compound & space group & case & theory & remark & result & measured \\
\hline
rutile NbO2 & P4_2/mnm & - & RPBE & - & formation energy -2.53 eV per atom & formation enthalpy -797 kJ/mol (rutile type) \\
palladinite (PdO) & - & - & DFT (PBEsol) & - & lattice constant a 3.035 Å; lattice constant c 5.337 Å; density 8.270 g/cm³; mean distance to the nearest neighbour 2.021 Å & a = 3.043, c = 5.336 Å, density 8.31 g/cm³ \\
Ga5AlAs5Sb & P3m1 & - & PET-OMat-S (machine-learned potential) & - & shear modulus (Hill average) 34.34 GPa; Young's modulus (Hill average) 85.60 GPa; elastic constant C11 104.8 GPa; elastic constant C12 36.81 GPa; elastic constant C13 25.28 GPa; elastic constant C33 122.0 GPa & - \\
WC-type MoP & - & under biaxial strain of +2% in the (10-10) plane & SevenNet-l3i5 (machine-learned potential) & - & energy relative to the unstrained cell 11.77 meV/atom; mean in-plane stress, positive in tension 6.369 GPa & - \\
PrCrO3 & Pm-3m & - & DFT (PBEsol) & - & volume 10.9 Å³ per atom & volume 11.77 Å³/atom (diffraction) \\
GeSi7 & P-43m & +1% [111] uniaxial strain & GW (G₀W₀@PBE) & - & theoretical smallest direct gap 0.835 eV & - \\
BVS4 & Cmmm & at 15 GPa & DFT (PBEsol) & - & lattice constant a 7.107 Å; lattice constant b 7.638 Å; lattice constant c 2.976 Å; density 3.906 g/cm³; mean distance to the nearest neighbour 2.087 Å; mean distance from the S site to its 3 nearest neighbours 2.138 Å & - \\
NbF5 & I4/m & - & PBE+D3(BJ) & - & density 3.431 g/cm³; mean distance to the nearest neighbour 1.901 Å; lattice constant a 6.669 Å; lattice constant c 4.089 Å; mean distance from the Nb site to its 6 nearest neighbours 1.929 Å & NbF5 (monoclinic, C2/m): density 3.54 g/cm³ (calculated from X-ray cell) \\
SnSi2C3 & I-4m2 & - & DFT (PBEsol) & - & formation energy 0.16 eV per atom & - \\
rocksalt NaH & - & under biaxial strain of -2.25% in the (001) plane, other dimensions fixed & HSE06@PBE & - & theoretical smallest direct gap 5.925 eV & - \\
Ti4Si3Ge & P2/m & +0.75% [100] uniaxial strain & DFT (PBE) & - & density of states within about 0.2 eV of the Fermi level 0.543 states/eV per atom; energy relative to the unstrained cell 0.204 meV/atom; uniaxial stress, positive in tension 0.752 GPa & - \\
Ti2TaNbSi8 & Cm & ε = +1% along [001], all other strain components zero & DFT (PBEsol) & - & mean distance to the nearest neighbour 2.505 Å; shortest distance from Si to its first shell of neighbours 2.414 Å; longest distance from Si to its first shell of neighbours 2.800 Å & - \\
siderite (FeCO3) & - & - & DFT (r2SCAN) & - & density of states within about 0.2 eV of the Fermi level 0.832 states/eV per atom; spin polarisation near the Fermi level -100 %; largest spin moment on one atom 3.584 μB & ordered moment 5 μB (calcite type, for Fe, neutron diffraction) \\
Hf3Si3N8 & R3 & - & DFT (PBE) & doubtful: it includes the strain energy of another functional's geometry & formation energy -1.17 eV per atom & - \\
PbGe3O8 & Cmmm & on the lattice of PbSn3O8 & DFT (PBEsol) & without LO-TO splitting & highest zone-center phonon frequency 597 cm⁻¹ & - \\
Sn3SiO8 & P2/m & with the lattice vectors of Sn3GeO8 & HSE06@PBE & - & theoretical smallest direct gap 2.354 eV & - \\